Computed values

When undoped AgAlS2 (I-42d) is measured, the band gap is 3.13 eV (single crystal, room-temperature gap). When Sn on the Ag site (Sn_Ag) in AgAlS2 (No. 156) (1 in every 9 substituted) is calculated with LMBJ, the theoretical widest gap near the Fermi level is 1.489 eV and the theoretical gap between filled and empty levels is 0.000 eV.
When Mg2LaPt (Cmcm) is calculated with DFT-PBEsol, the theoretical band gap is 0.00 eV.
When C on the B site (C_B) in Ga2BAs2Sb (No. 8) (1 in every 5 substituted) is calculated with DFT (LDA) (remark: doubtful: it includes the strain energy of another functional's geometry), the substitution energy is 2.70 eV.
We ran DFT-HSE06 on Cr on the Ge site (Cr_Ge) in CuInGeO4 (No. 9) (1 in every 4 substituted) and found that its theoretical widest gap near the Fermi level is 1.334 eV, its theoretical gap between filled and empty levels is 1.334 eV and its net spin moment of the cell is 2 μB.
When Hf3VN (No. 63) is calculated with BEEF-vdW, the density of states within about 0.4 eV of the Fermi level is 1.059 states/eV per atom.
We ran DFT-PBEsol on neutral B in an interstitial position (B_i) in La2AgGa2 (No. 12) (30-site supercell, all Δμ = 0 relative to the elemental phases) and found that its defect formation energy is 1.09 eV.
When the (110) surface of Y2ZnIn (P4/mmm) (5.1 Å film) is calculated with DFT-r2SCAN, the surface energy is 1.11 J/m2.
We ran DFT-PBEsol on Ca3PbGe2O8 (C2) and found that its mean distance from Ca to its 6 nearest neighbours is 2.385 Å and its mean distance from Pb to its 6 nearest neighbours is 2.530 Å.